We ran PET-OMat-S+D3(BJ) (machine-learned potential) on As4SeS3Br4 in Cm and found that its formation energy per atom is -0.44 eV per atom.
We ran SCAN on ZrSnSe3Te in P3m1 (remark: doubtful: it includes the strain energy of another functional's geometry) and found that its formation energy per atom is -0.83 eV per atom.
We ran DFT-HSE06 on Ca3Al2O6 (tricalcium aluminate) in I4/mmm and found that its formation energy per atom is -3.06 eV per atom. Measurements on Ca3Al2O6 (Pa-3) find a formation enthalpy of -3587.8 kJ/mol (298.15 K).
We ran DFT-HSE06 on VB3 in R-3m and found that its formation energy per atom is -0.44 eV per atom.
When TiIrPtNi in Pmmm is calculated with DFT-r2SCAN, the formation energy per atom is -0.75 eV per atom.
We ran DFT-r2SCAN on GeS2 in I-42d and found that its formation energy per atom is -0.41 eV per atom. Measurements on GeS2 (phase not stated) find a formation enthalpy of -125.4 kJ/mol, or -0.4332 eV/atom (298 K).
When Sb2SeS3 in Cm is calculated with r2SCAN+rVV10 (remark: doubtful: it includes the strain energy of another functional's geometry), the formation energy per atom is -0.29 eV per atom.
When MgCdSi2Sb2As2 in C2 is calculated with PET-OMAD-S (machine-learned potential), the formation energy per atom is -0.06 eV per atom.
When Ti4S7O in P1 is calculated with DFT-PBEsol, the formation energy per atom is -1.41 eV per atom.
We ran DFT-PBEsol on LiAg2Sc3O6 in C2/m and found that its formation energy per atom is -2.50 eV per atom.
When Cu2ZrCl6 in R-3 is calculated with rVV10, the formation energy per atom is -1.37 eV per atom.
When Ag2CuAsS4 in I-42m is calculated with SCAN+rVV10, the formation energy per atom is -0.19 eV per atom.
We ran PET-OMat-S (machine-learned potential) on HfV2Al3In in Fmm2 and found that its formation energy per atom is -0.18 eV per atom.
We ran r2SCAN+rVV10+SOC on Si4CGe3 in P-4m2 and found that its formation energy per atom is 0.23 eV per atom.
When Ti2Zn3Ga in Pmm2 is calculated with DFT-r2SCAN, the formation energy per atom is -0.32 eV per atom.
When Li2AgAl3Te6 in P31m is calculated with DFT-HSE06, the formation energy per atom is -0.60 eV per atom.
We ran DFT-HSE06 on Ti2MoAu in Ama2 (remark: doubtful: it includes the strain energy of another functional's geometry) and found that its formation energy per atom is -0.24 eV per atom.
We ran OFR2 on ZrVB4 in P6/mmm and found that its formation energy per atom is -0.85 eV per atom.
We ran r2SCAN+D3(BJ)-ATM on Ca2MgGa3 in R-3m and found that its formation energy per atom is -0.45 eV per atom.
When L12 AlPt3 is calculated with vdW-DF-cx, the formation energy per atom is -0.69 eV per atom. In the lab, AlPt3 (P4/mbm) shows a formation enthalpy of -280 kJ/mol (quoted from the de Boer 1988 and Pretorius 1991 compilations).
When Na3Ca3P2Sb in P-62m is calculated with r2SCAN+D3(BJ), the formation energy per atom is -0.96 eV per atom.
We ran r2SCAN+D3(BJ) on K2H2S in C2/c (remark: doubtful: it includes the strain energy of another functional's geometry) and found that its formation energy per atom is -0.82 eV per atom.
When Ti7In in Fm-3m is calculated with PET-MAD-S 1.6 (machine-learned potential), the formation energy per atom is -0.06 eV per atom.
When Na3TaO4 in C2/m is calculated with SevenNet-l3i5 (machine-learned potential), the formation energy per atom is -2.23 eV per atom.